Calculated properties

AuCoSi2 (Pmn2_1, #31) by DFT (r2SCAN) => average DOS within approximately ±0.2 eV of the Fermi level 0.352 states/eV per atom
ordered PtGe0.5Si0.5 (Pm, #6) by LAK => calculated band gap 0.0 eV
InN by r2SCAN+rVV10 => polycrystalline shear modulus in the Voigt-Reuss-Hill approximation 55.65 GPa, Young's modulus (Voigt–Reuss–Hill average) 147.8 GPa, elastic stiffness c11 224.5 GPa, elastic stiffness c12 114.2 GPa, elastic stiffness c13 94.84 GPa, elastic stiffness c33 231.3 GPa [observed: C12 104 GPa (wurtzite, 300 K); InN (P63mc): C11 225 GPa (film, grazing-incidence inelastic x-ray scattering), C13 108 GPa (film, grazing-incidence inelastic x-ray scattering), C33 265 GPa (film, grazing-incidence inelastic x-ray scattering)]
ZrW3Si5 (Cm, #8) by DFT (LDA) => cell volume per atom 15 Å3/atom